We ran r2SCAN meta-GGA on monoclinic Ir2Ni6GeSi7 [Pm] ((001)-plane biaxial strain: -0.5%) and found that its cell length a is 5.171 Å, its lattice parameter b is 3.396 Å, its c-axis lattice parameter is 11.58 Å, its ρ_calc is 8.212 g/cm³, its average nearest-neighbor distance is 2.308 Å and its shortest Ir–X distance (X in the first shell) is 2.329 Å.

When monoclinic SiO2 [C2/c] (-1.5% [100] uniaxial strain) is calculated with PET-OMAD-S+D3(BJ) (machine-learned potential), the mean atomic volume is 13.8 A^3/atom. When unstrained SiO2 (P3221) is measured, the volume is 12.58 Å³/atom (298 K, diffraction).

When orthorhombic Ba2YInSe5 [Cmc2_1] ((001)-plane biaxial strain: +3%) is calculated with r2SCAN meta-GGA, the calculated energy band gap is 1.41 eV. As measured, unstrained Ba2YInSe5 (Cmc21) has a band gap of 2.31 eV (powder, diffuse reflectance).

We ran DFT (PBE) on CsCl-type MnHg (+3% (111) biaxial strain, out-of-plane dimension fixed) (remark: doubtful) and found that its E(ε) − E(0) is 16.49 meV per atom.